formula & symmetry & functional & result & experiment \\
\hline
CoRh$_{2}$Al$_{8}$ & #71 & r²SCAN & 450 nm reflectance 50 %; 550 nm reflectance 46 %; 633 nm reflectance 47 %; 650 nm reflectance 47 % & - \\
C8H8Cd2N16 & P21/c & r2SCAN+rVV10 & mean atomic volume 10.9 Å^3/atom & volume 11.20 Å³/atom (293 K, diffraction) \\
NaLi$_{2}$AsSe$_{4}$ & #121 & r2SCAN+rVV10 & electric field gradient V$_{zz}$ at Na 0.40 ×10²¹ V/m²; asymmetry parameter η of the Na EFG tensor 0.00; magnitude of C$_{Q}$(Na) 1.01 MHz; highest-frequency Na NQR line 0.507 MHz; electric field gradient V$_{zz}$ at Li 0.127 ×10²¹ V/m²; asymmetry parameter η of the Li EFG tensor 0.00 & - \\
HgCdS2 & Pna21 & r2SCAN+SOC & SOC-induced valence-band spin splitting 0.00 meV; α (VB spin splitting) 0.09 eV Å; energy separation of the spin-split conduction bands 0.00 meV & - \\
HgRuF$_{6}$ & #2 & r²SCAN & fully spin-polarised energy range at the top of the valence band 0.70 eV; width of the fully spin-polarized energy window above the CBM 0.97 eV & - \\
Ag$_{8}$In$_{2}$Ga & #12 & r²SCAN & Ag 4d orbital occupancy per atom 9.8; centroid of the occupied Ag 4d PDOS (E$_{F}$ = 0) -5.13 eV; In 5s orbital occupancy per atom 1.3; centroid of the occupied In 5s PDOS (E$_{F}$ = 0) -5.92 eV; In 5p orbital occupancy per atom 2.5; centroid of the occupied In 5p PDOS (E$_{F}$ = 0) -3.48 eV & - \\
(CH$_{3}$NH$_{3}$)$_{2}$AgInBr$_{6}$ & #147 & r2SCAN+rVV10 & nearest-neighbour N–H distance 1.03 Å; nearest-neighbour C–H distance 1.09 Å; nearest-neighbour H–Br distance 2.67 Å; nearest-neighbour In–Br distance 2.69 Å; nearest-neighbour Ag–Br distance 2.91 Å & - \\
Cr$_{2}$ZrO$_{8}$ & #164 & r2SCAN+rVV10 & m$_{e}$* 1.40 m₀ & - \\
SnV$_{3}$Cl$_{8}$ & #166 & HSE & theoretical minimum vertical gap between the valence and conduction bands 3.38 eV; theoretical band gap in the presence of spin-orbit coupling 3.32 eV & - \\
HfRhIrAl & #119 & r²SCAN & theoretical bandgap 0.00 eV & - \\
YbCu$_{4}$Ga$_{8}$ & #139 & r²SCAN & ρ × λ (worst axis) 15.1 ×10⁻¹⁶ Ω m² & - \\
γ-Na$_{2}$B$_{4}$O$_{7}$ & - & r2SCAN shifted to the HSE06 gap & refractive index at 589 nm for light polarized at 13° to a 1.53; principal refractive index at 589 nm (23° from b) 1.55; principal refractive index at 589 nm (axis inclined 40° to c) 1.57 & - \\
Y$_{2}$CrSbO$_{7}$ & #74 & r2SCAN+U & total magnetic moment per atom 0.27 μ_B/atom & Y2CrSbO7 (pyrochlore, Cr/Sb disordered, Fd-3m): saturation moment per atom 0.2355 μB (powder, in a saturating field, SQUID magnetometry) \\
AgBO$_{2}$ & #12 & HSE & theoretical minimum vertical gap between the valence and conduction bands 3.28 eV; theoretical band gap in the presence of spin-orbit coupling 3.21 eV & - \\
ScMnRu$_{2}$ & #123 & r²SCAN & ΔE$_{f}$ -0.33 eV per atom & - \\
Tl$_{2}$CuPdF$_{6}$ & #139 & HSE & theoretical minimum vertical gap between the valence and conduction bands 3.19 eV & - \\